DFT results

Task: estimate the PET-MAD-S 1.6+D3(BJ) (machine-learned potential) result for Cd4Hg2S5Te [P3m1, #156].
Answer: formation energy -0.6 eV/atom

Task: estimate the DFT-PBE result for ZrTi3O8 [C222, #21] (-1% uniaxial strain along [001]).
Answer: energy relative to the unstrained cell 0.572 meV/atom and uniaxial stress, positive in tension -1.425 GPa

Q: What does DFT (LDA) give for NaZn2Mg2 [I4/mmm, #139] (remark: without LO-TO splitting)?
A: The highest zone-center phonon is 236 cm-1.

When BaZr0.5Sn0.5O3 (alloy, Pm-3m) is measured, the band gap is 4.2 eV (UV-vis diffuse reflectance at room temperature).
Q: What does r2SCAN0 give for Ba2ZrSnO6 [P4/mmm, #123]?
A: The calculated smallest direct gap is 6.118 eV.

In the lab, unstrained VPt3 (Cu3Au type, Pm-3m) shows a saturation moment per atom of 0.0253 μB (atomically ordered).
Task: estimate the DFT-PBE result for L12 VPt3 (-1% biaxial strain in the (111) plane).
Answer: magnetic moment 0.3 μB/atom

Q: What does HSE06@PBE give for CdHgZnTe3 [Cm]?
A: The calculated band gap is 1.0 eV.

Task: estimate the rVV10 result for Sr2BiTaO6 [Pmm2, #25] (on the lattice of Ca2BiTaO6).
Answer: electron effective mass 2.53 m_e

Task: estimate the DFT-PBE result for Hf3NbFe8 [P3m1] (+1.6% uniaxial strain along [0001], other dimensions held).
Answer: calculated band gap 0.0 eV

Q: What does revTPSS give for TaNbTiN3 [P-6m2, #187] (-1% uniaxial strain along [11-20])?
A: The calculated band gap is 0.0 eV.

Q: What does PET-MAD-S 1.6 (machine-learned potential) give for Ga4PAs2Sb [P3m1]?
A: The bulk modulus is 63 GPa.

Task: estimate the DFT-PBEsol result for B2 MgLi.
Answer: volume 20 Å³/atom

Q: What does LAK give for SnPbO2 [P4/nmm]?
A: The electron effective mass is 0.32 m_e.

Q: What does DFT-r2SCAN give for HfMoN2 [P-6m2] (+1% biaxial strain in the (0001) plane)?
A: The density of states within about 0.2 eV of the Fermi level is 0.578 states/eV per atom, the energy relative to the unstrained cell is 3.161 meV/atom and the mean in-plane stress, positive in tension is 4.841 GPa.

Task: estimate the MACE-MPA-0+D3(BJ) (machine-learned potential) result for In3GaAlP5 [R3m, #160].
Answer: volume 24 Å³/atom

Experimentally, TaN (hexagonal) has a formation enthalpy of -251 kJ/mol, or -1.3 eV/atom (298 K).
Task: estimate the MS2 result for θ-TaN.
Answer: formation energy -1.2 eV/atom

Q: What does AM05 give for Ca2AuN [Fm-3m, #225] (at 5 GPa) (remark: doubtful: the gap is so narrow that the bands may be inverted)?
A: The hole mass (harmonic mean over directions) is 0.228 m_e.

Task: estimate the DFT (LDA) result for InSbSe2Te [R3m, #160].
Answer: elastic constant C44 10.92 GPa

Q: What does DFT-PBEsol give for TaVRu2 [P4/mmm, #123]?
A: The formation energy is -0.3 eV/atom.

Task: estimate the DFT (LDA) result for MgLu2O4 [I4/mmm, #139] (remark: doubtful).
Answer: hole mass (harmonic mean over directions) 1.293 m_e

Q: What does DFT-PBE give for MgHgSe2 [P3m1, #156]?
A: The volume is 29 Å³/atom.

Task: estimate the HSE06@PBE result for BaBeTe2 [R-3m, #166].
Answer: calculated smallest direct gap 1.670 eV

In experiments on unstrained InGaP2 (phase not stated), the band gap is 1.86 eV (lattice-matched to GaAs; varies with ordering).
Q: What does HSE06+D3(BJ) give for InGaP2 [P-4m2, #115] (on the lattice of InGaAs2)?
A: The calculated band gap is 0.8 eV.

Q: What does PET-OMat-S (machine-learned potential) give for Sn7Ge [P-43m, #215]?
A: The bulk modulus is 36 GPa.

Q: What does PET-MAD-S 1.6 (machine-learned potential) give for SiGe [P63/mmc, #194]?
A: The bulk modulus is 84 GPa.

Q: What does PET-OMAD-S (machine-learned potential) give for InTl2GaSe4 [P2/m] (+0.5% biaxial strain in the (001) plane)?
A: The volume is 25 Å³/atom.

Q: What does DFT-PBE give for WVO4 [Cmmm, #65] (-1.2% uniaxial strain along [100])?
A: The volume is 11 Å³/atom.

Task: estimate the DFT-PBEsol result for HfSnO4 [Cmmm, #65] (+0.8% biaxial strain in the (001) plane).
Answer: lattice constant a 6.828 Å, lattice constant b 6.879 Å, lattice constant c 3.178 Å, density 8.034 g/cm³, mean distance to the nearest neighbour 2.075 Å and shortest distance from Sn to its first shell of neighbours 2.082 Å

Task: estimate the vdW-DF-cx result for CdZnSn2O6 [R3, #146] (remark: doubtful: it includes the strain energy of another functional's geometry).
Answer: formation energy -1.6 eV/atom

Measurements on unstrained HfN (Fm-3m) find a volume of 11.53 Å³/atom (diffraction).
Q: What does DFT-PBE give for rock-salt HfN (+0.75% biaxial strain in the (001) plane)?
A: The volume is 12 Å³/atom.

Task: estimate the DFT-PBEsol result for La4O4SSe [P2/m, #10] (remark: doubtful).
Answer: electron effective mass 0.89 m_e

Measurements on LiCrS2 (P-3m1) find a volume of 15.57 Å³/atom (diffraction).
Task: estimate the DFT-PBEsol result for LiCrS2 [C2/m].
Answer: volume 15 Å³/atom

Task: estimate the DFT-PBEsol result for CuNbO3 [R3c, #161].
Answer: formation energy -2.0 eV/atom